First-principles data

At the r²SCAN level, CaAuAl [Pnma] shows a minimum swap energy ΔE_swap over pairs of unlike atoms of 0.99 eV.
According to r²SCAN+rVV10, CaYBiSe4 [P2/m] has a mass per unit volume of 5.47 g/cm³ and an E_coh of 4.43 eV atom⁻¹.
At the r²SCAN level, MnBe₁₅Sn₁₆P₃₂ [P4̄] shows a mass per unit volume of 3.97 g/cm³, an energy above the lowest-energy combination of other phases of 13 meV/atom and an E_coh of 3.73 eV atom⁻¹.
At the r²SCAN level, PrHfPt [P4/nmm] shows a formation enthalpy of -0.92 eV atom⁻¹.
According to r²SCAN, the (101) surface of ScNiSi [Pnma] (slab: large) has a F adsorption energy (r2SCAN) of -2.29 eV.
At the G0W0 with spin-orbit coupling level, ScTaO₄ [C2/m] shows a theoretical energy gap of 6.38 eV.
At the r²SCAN level, FeZn₂ [I4/mmm] (elements: metals) shows a minimum swap energy ΔE_swap over pairs of unlike atoms of 0.45 eV.
At the r²SCAN level, Y2MnSbO7 [Imma] shows a volume per atom of 12.1 Å^3/atom.
According to r²SCAN, Pa₃Pd₇P₄ [C2/m] has a net magnetic moment μ of 0.06 μB per atom.
Experimentally, Ga2S3 (Cc) has a formation enthalpy of -1.07 eV/atom (298 K, thermochemical tables). At the r²SCAN+rVV10 level, Ga₂S₃ [R3̄m] shows a formation enthalpy of -0.67 eV atom⁻¹.
According to r²SCAN+rVV10, Ba₃Nb₂S₇ [I4/mmm] has a theoretical energy gap of 0.00 eV.
According to r²SCAN+rVV10, Y3CoO6 [Cmc21] has a volume per atom of 13.1 Å^3/atom.
At the r²SCAN level, a neutral vacancy on the scandium sublattice (VSc) in YSc₅Pd₆ [P4/mmm] shows a change in net magnetic moment per vacancy of 0.00 μ_B.
In the lab, FeSb2O4 (P42/mbc) shows an ordered moment of 3.8 μB (for Fe, 4.2 K, neutron powder diffraction). At the r²SCAN+U level, FeSb₂O₄ [P4₂/mbc] shows a site magnetic moment (max.) of 3.47 μ_B, a saturation magnetic polarisation J_s of 0.00 T and a lowest energy among non-FM spin configurations, referenced to FM of -16 meV per magnetic atom.
At the r²SCAN level, C15 NbCo₂ shows a net magnetic moment μ of 1.11 μB per atom.
According to r²SCAN, the (011) face of La₂Cu₂Ge₃ [Cmcm] (remark: perhaps lowered by a distortion) has a γ_surf of 1.03 J/m2.
According to HSE06, Zn₂Al₃CrO₈ [R3̄m] has a net magnetic moment μ of 0.00 μB per atom.
According to GW (G₀W₀@r²SCAN), Zn₂GeSiP₄ [I4̄] (start: r²SCAN) has a theoretical energy gap of 2.06 eV.
At the r²SCAN level, TaMo3B2C2 [Amm2] shows a formation enthalpy of -0.47 eV atom⁻¹.
At the r²SCAN, against HSE06's band edges level, copper at an interstitial site (Cuᵢ) in ordered AlSb₀.₅P₀.₅ [I4̄2d] shows an E_C − E_D of 0.21 eV, an acceptor transition level relative to the valence band maximum of 1.71 eV and an ionisation energy of the defect's deepest level with respect to the closer band edge of 0.21 eV.
Measurements on KAgCO3 (phase not stated) find a density of 3.769 g/cm³. At the r²SCAN level, KAgCO3 [Ibca] shows a mass per unit volume of 3.99 g/cm³, an energy above the lowest-energy combination of other phases of -43 meV/atom and an E_coh of 4.72 eV atom⁻¹.
At the r²SCAN level, Hf₂BBi [P6₃/mmc] shows a net magnetic moment μ of 0.00 μB per atom.
According to r²SCAN+rVV10, the (011̄2) face of keithconnite (Pd₂₀Te₇) has a workfunction of 4.80 eV.
According to r²SCAN+rVV10, Sr₃Sc₄O₉ [R3] has a theoretical energy gap of 4.02 eV.
According to r²SCAN+U, the (103) face of tetragonal CuCr₂O₄ [I4₁/amd] (remark: may be polar) has a γ_surf of 1.54 J/m2.
According to the study of doping limits (r²SCAN+rVV10, against HSE06's band edges), AgAlP₂Se₆ [C2] has an E_CBM − E_pin for n-type doping of 1.02 eV and a p-type Fermi level limit above E_v of -0.26 eV.
At the PBEsol level, Mg₅Ta₃N₈ [R3̄m] shows a formation enthalpy of -1.20 eV atom⁻¹.
According to RPBE, the (112) face of Ni₆AlSi [P4/mmm] (slab: large) has a RPBE adsorption energy of H₂O of -0.11 eV, a RPBE adsorption energy of NH₃ of -0.54 eV and a H₂O adsorption energy minus NH₃ adsorption energy using the RPBE functional of 0.426 eV.
According to r²SCAN, Bi2MgMnO6 [P21/c] has a formation enthalpy of -1.85 eV atom⁻¹.
At the AMSET in r²SCAN with spin-orbit coupling level, ZnAlAsSe [R3m] (temperature: 300, carriers: electrons, doping: 19) shows an electron mobility at 300 K (AMSET) of 635 cm²/Vs, an n-type Seebeck coefficient S (10¹⁹ cm⁻³, 300 K, AMSET) of -103 μV/K and a maximum n-type power factor at 300 K (AMSET) of 7.3 μW/(cm K²).
According to r²SCAN+rVV10, Cs₂AgNbSe₄ [Fddd] has a formation enthalpy of -1.12 eV atom⁻¹.
At the r²SCAN level, Ba2MgAsP [C2/m] shows a mass per unit volume of 4.33 g/cm³, an energy above the lowest-energy combination of other phases of 0 meV/atom and an E_coh of 3.64 eV atom⁻¹.